First-principles data

According to DFT-LDA, Nb4CuGa in No. 97 (remark: doubtful: it includes the strain energy of another functional's geometry) has a formation energy of -0.09 eV per atom.

At the RPA@r2SCAN level, ZnB2GeO6 in No. 148 shows a formation energy of -2.23 eV per atom.

When unstrained Nb5Ni (Fd-3m) is measured, the volume is 16.44 Å³/atom (diffraction). According to HSE06 hybrid DFT, Nb5Ni in No. 65 (+1% biaxial strain parallel to (001)) has a volume of 16.8 Å³ per atom.

At the GFN1-xTB (tight binding) level, SiGe in No. 156 shows a lowest optical phonon at the zone centre (negative if imaginary) of 48.59 cm⁻¹.

According to DFT (PBEsol), VNO in No. 109 (remark: doubtful) has a mean electronic relative permittivity of 15.95 and a long-wavelength refractive index (mean over directions) of 3.994.

At the WC level, Li2MgCl4 in Cmmm shows a formation energy of -2.02 eV per atom.

At the vdW-DF-C09 level, GeTe in No. 63 shows a density of states within about 0.2 eV of the Fermi level of 0.234 states/eV per atom and a mean Fermi velocity of 4.849 10⁵ m/s.

According to r2SCAN meta-GGA, IrAg2CuAl4 in No. 156 (-0.8% axial strain in the [11-20] direction) (remark: without LO-TO splitting) has a highest zone-center phonon of 385 cm⁻¹.

At the PET-MAD-S 1.6 (machine-learned potential) level, Cu2ScAlO4 in No. 166 (superlattice period 1 + 1) shows a volume of 11.3 Å³ per atom.

According to MS1, Ti3VC2P2 in No. 156 has a density of states within about 0.2 eV of the Fermi level of 0.429 states/eV per atom.

According to DFT (PBEsol), NbRuRhAl in No. 119 has an elastic Debye temperature of 426.4 K.

According to HSE06 hybrid DFT, Cd2HgZnSe3S in Pmm2 (+2.4% biaxial strain in the (001) plane, other dimensions held) (remark: without LO-TO splitting) has a highest zone-center phonon of 251 cm⁻¹.

According to mBEEF, Ti3NbCN3 in No. 123 has a density of states within about 0.2 eV of the Fermi level of 0.384 states/eV per atom.

According to HSE06 hybrid DFT, Ru2NiAl3 in P-3m1 has a computed band gap of 0.00 eV.

As measured, unstrained PbTe (Fm-3m) has a volume of 33.73 Å³/atom (diffraction). At the SevenNet-l3i5 (machine-learned potential) level, PbTe in P63/mmc (-1.6% uniaxial strain along [11-20]) shows a volume of 35.3 Å³ per atom.

According to PET-OMAD-S (machine-learned potential), InGa2PAs2 in No. 8 has a volume of 23.5 Å³ per atom.